First-principles data

raspite (PbWO4) (P21/c) (+0.5% uniaxial strain along [100]) was studied in PBE, where its cell volume per atom equals 16 Å³/atom. Experiment gives unstrained PbWO4 (P21/c) a volume of 14.89 Å³/atom (diffraction).
Mg2AsBr (R3m, No. 160) was studied in PBE+D3(BJ) (remark: without LO-TO splitting), where its top zone-centre optical mode equals 340 cm-1.
Within PBE, Ti2SnPb3O9 (P4mm, No. 99) is found to have a ΔE_f of -2.0 eV atom⁻¹.
Within vdW-DF, Ti2ZrSrBa2O9 (Cmmm, No. 65) (remark: doubtful) is found to have a direction-averaged hole mass m_h (harmonic mean) of 1.321 m0.
Within PBEsol, TiHf2C3 (Immm, No. 71) is found to have a ΔE_f of -0.9 eV atom⁻¹.
Within PBEsol, Al2Zr5C3 (R-3m, No. 166) is found to have a c33 of 248.5 GPa, a c44 of 100.0 GPa, an isotropic Poisson ratio (VRH) of 0.204, a polycrystalline longitudinal sound velocity of 7.100 km/s, a transverse elastic wave velocity in the polycrystal of 4.328 km/s and a θ_D from the mean sound velocity of 562.6 K.
Within HSE06@PBE, WSnO4 (Pnna) (+2% biaxial strain in the (100) plane) is found to have a theoretical smallest valence-to-conduction band gap at the same k-point of 2.030 eV. Measurements on unstrained WSnO4 (β, P213) find a band gap of 2.7 eV (approximate).
In4Al2N3As3 (Pmm2) (-1% biaxial strain in the (001) plane) was studied in PBEsol, where its longest As bond length in the first coordination shell equals 2.603 Å and its out-of-plane strain normal to (001) equals 1.468 %.
PdCs2Br3Cl (Amm2, No. 38) was studied in optB88-vdW (remark: doubtful), where its direction-averaged hole mass m_h (harmonic mean) equals 3.896 m0.
PbSiGe2 (Cm) was studied in PBE, where its cell volume per atom equals 27 Å³/atom.
Within rSCAN, MoCrB4 (P6/mmm) (+2.25% uniaxial strain along [1-100]) is found to have a net magnetic moment μ of 0.0 μ_B/atom.
Within PBE, Sn2Na (Fd-3m, No. 227) (remark: without LO-TO splitting) is found to have a top zone-centre optical mode of 196 cm-1.
Within PBEsol, InAl2N3 (Immm, No. 71) is found to have a cell volume per atom of 10 Å³/atom.
Within PBEsol, TiNbRu2 (P4/mmm) (-0.75% uniaxial strain along [110]) is found to have an average DOS within approximately ±0.2 eV of the Fermi level of 0.760 states/eV per atom, a mean Fermi speed of 3.578 10⁵ m/s, a total energy per atom referenced to zero strain of 0.741 meV atom⁻¹ and a uniaxial normal stress (compression negative) of -1.769 GPa.
MnNi3 (Pm-3m) (+1.6% biaxial strain in the (110) plane, other dimensions held) was studied in MEAM (force field), where its total energy per atom referenced to zero strain equals 6.935 meV atom⁻¹ and its mean in-plane stress (negative in compression) equals 5.905 GPa.
Within GFN1-xTB (tight binding), PdCo3Si4 (R3, No. 146) (+1.5% uniaxial strain parallel to [0001]) is found to have a total energy per atom referenced to zero strain of 1.094 meV atom⁻¹ and a uniaxial normal stress (compression negative) of 1.794 GPa.